Formula, Space group, Case, Theory, Remark, Enthalpy of formation [eV per atom], lab value
Cu4Zn3Al2, P-3m1, -, PBEsol, -, -0.13, -
Ta₂Se, #129, "2D slab, 1 ML", r2SCAN+D3(BJ)+SOC, doubtful: it includes the strain energy of another functional's geometry, -0.45, -
Sr₂Sn₂Bi, #65, -, PET-OMAD-S (machine-learned potential), -, -0.66, -
AgAuCuSn, #11, -, MS0, doubtful: it includes the strain energy of another functional's geometry, -0.05, -
La2Y2Zn3Ga, R3m, -, rVV10, doubtful: it includes the strain energy of another functional's geometry, -0.40, -
Pd5AgZn4, P4/mmm, -, MACE-MPA-0 (machine-learned potential), -, -0.48, -
NbPt₂SeS₂Te₃, #8, -, HSE06, doubtful: it includes the strain energy of another functional's geometry, -0.46, -
Ca4Pd4AsP3, Fmm2, -, SOGGA, doubtful: it includes the strain energy of another functional's geometry, -0.98, -
Sc₂RuPd, #123, -, r2SCAN+SOC, -, -0.87, -
CsTiO₆I, #149, -, vdW-DF2, doubtful: it includes the strain energy of another functional's geometry, -1.66, -
L12 YPd₃, -, -, MS1, doubtful: it includes the strain energy of another functional's geometry, -0.86, "formation enthalpy = -316 kJ/mol, or -0.8188 eV/atom (direct synthesis calorimetry)"
La3Bi2S, P-3m1, -, r2SCAN+SOC, doubtful: it includes the strain energy of another functional's geometry, -1.63, -
Y₆Au₅Sn, #65, -, r2SCAN+D3(BJ), -, -0.91, -
Ta4AuC2As, P-6m2, -, r2SCAN+SOC, doubtful: it includes the strain energy of another functional's geometry, -0.60, -
Sc₆As₂PSb₂Bi, #12, -, PBEsol, -, -1.16, -
ScPd₄ZnInGa, #71, -, MS1, doubtful: it includes the strain energy of another functional's geometry, -0.71, -
Ti₄Tl₃InSn₄, #8, -, PET-OMat-S (machine-learned potential), -, -0.01, -
K2Ni3Se4, Fddd, -, HSE06, doubtful: it includes the strain energy of another functional's geometry, -0.86, -
Mg4In2N, I41/amd, -, HSE06, doubtful: it includes the strain energy of another functional's geometry, -0.33, -
TiMnRuSn, F-43m, -, PBEsol, -, -0.35, -
ordered AlP₀.₈Sb₀.₂, #8, -, r2SCAN+SOC, doubtful: it includes the strain energy of another functional's geometry, -0.61, -
CaLaO4, Cm, -, PBEsol, -, -2.40, -
Hf5SSe8Te, Cm, -, r2SCAN+D3(BJ), -, -1.53, -
fergusonite GdNbO₄, -, -, HSE06, doubtful: it includes the strain energy of another functional's geometry, -3.24, -